Computed values

GeSi₂O₆ [C222] by rigid-ion Morse (force field) => volume 14.9 Å³ per atom
rutile TiO₂ by PW91 => volume 10.6 Å³ per atom [measured: volume = 10.38 Å³/atom (diffraction)]
LuNi₅ [P6/mmm], under uniaxial strain of -1% in the [1-100] direction by GGA-PBE => volume 13.3 Å³ per atom [measured: unstrained LuNi5 (P6/mmm): volume = 13.39 Å³/atom (diffraction)]
V4GaTe8 [F-43m] by SevenNet-0 (machine-learned potential) => volume 27.5 Å³ per atom
ZrSi3C2Ge2 [P3m1] by LDA => volume 16.7 Å³ per atom
SnGeSi₂O₈ [P3] by r²SCAN => volume 17.8 Å³ per atom
HfVO₄ [P2₁], magnetic ordering: ferromagnetic by GGA-PBEsol => volume 10.1 Å³ per atom
NiAs-type MoN, biaxially strained by +1% in the (0001) plane by PET-OMAD-S (machine-learned potential) => volume 9.9 Å³ per atom [measured: unstrained MoN (P63mc): volume = 10.01 Å³/atom (diffraction)]
AlB₃N₂P₂ [P3m1], at a pressure of 1 GPa by GFN1-xTB (tight binding) => volume 10.0 Å³ per atom
Hf₃Si₃N₈ [P-6] by PET-OMAD-S (machine-learned potential) => volume 13.4 Å³ per atom
MgZnSn₂O₆ [R3], biaxially strained by -1% in the (0001) plane by PET-OMat-S (machine-learned potential) => volume 11.7 Å³ per atom
H2CdGeO4 [Pm] by MACE-MPA-0 (machine-learned potential) => volume 9.4 Å³ per atom
K2HgO2 [I4/mmm], +1% uniaxial strain along [110] by PET-OMat-S (machine-learned potential) => volume 22.8 Å³ per atom [measured: unstrained K2HgO2 (I4/mmm): volume = 21.42 Å³/atom (diffraction)]
Na₄GeO₃ [Cc] by r²SCAN => volume 15.1 Å³ per atom
InGa₃N₄ [Pm] by PET-OMAD-S (machine-learned potential) => volume 12.4 Å³ per atom
FeB-type TiSi, biaxially strained by +1.2% in the (001) plane by GGA-PBEsol => volume 14.8 Å³ per atom
Nd₂CoO₄ [Fmmm] by PET-OMat-S (machine-learned potential) (remark: not the ground state) => volume 12.9 Å³ per atom
AlCu [Pm-3m], at 2 GPa by GGA-PBE => volume 13.2 Å³ per atom [measured: AlCu (C2/m) at ambient pressure: volume = 14.03 Å³/atom (diffraction)]
Ga₂AlAs₃ [Imm2] by CHGNet 0.3.0 (machine-learned potential) => volume 23.7 Å³ per atom
Janus SnSSe [P3m1], under uniaxial strain of +1.2% in the [11-20] direction by PBE+D3(BJ) => volume 24.2 Å³ per atom
Na₂CoRuO₄ [C2/m], biaxially strained by +1.6% in the (100) plane by PET-OMat-S (machine-learned potential) => volume 11.3 Å³ per atom
TiNbC₂ [P4/mmm], at a pressure of 4.5 GPa by GGA-PBE => volume 10.6 Å³ per atom
Pb3Sn2O7 [I4/mmm] by SevenNet-l3i5 (machine-learned potential) => volume 15.0 Å³ per atom
Cd₂SeTe [R-3m] by r²SCAN => volume 25.6 Å³ per atom
perovskite-type RbNbO₃ [Amm2], biaxially strained by -3% in the (001) plane by GGA-PBE => volume 14.0 Å³ per atom [measured: unstrained RbNbO3 (Amm2): volume = 13.63 Å³/atom (300 K, diffraction)]
Sc3Fe5C2 [P4/mbm] by GGA-PBE => volume 11.8 Å³ per atom
SnGeTe₂ [R-3m] by SevenNet-l3i5 (machine-learned potential) => volume 30.0 Å³ per atom
CdO [Fm-3m] by PBE+D3(BJ) => volume 13.1 Å³ per atom [measured: volume = 12.95 Å³/atom (diffraction)]
KNbS₃ [R3m] by PET-MAD-S 1.6+D3(BJ) (machine-learned potential) => volume 23.3 Å³ per atom
matlockite (PbFCl) by r²SCAN => volume 20.4 Å³ per atom [measured: volume = 20.40 Å³/atom (diffraction)]
MnB₂ [P6/mmm] by GGA-PBE (remark: not the ground state) => volume 7.5 Å³ per atom [measured: volume = 7.93 Å³/atom (diffraction)]
TiMoN₂ [P-3m1] by GGA-PBE => volume 9.9 Å³ per atom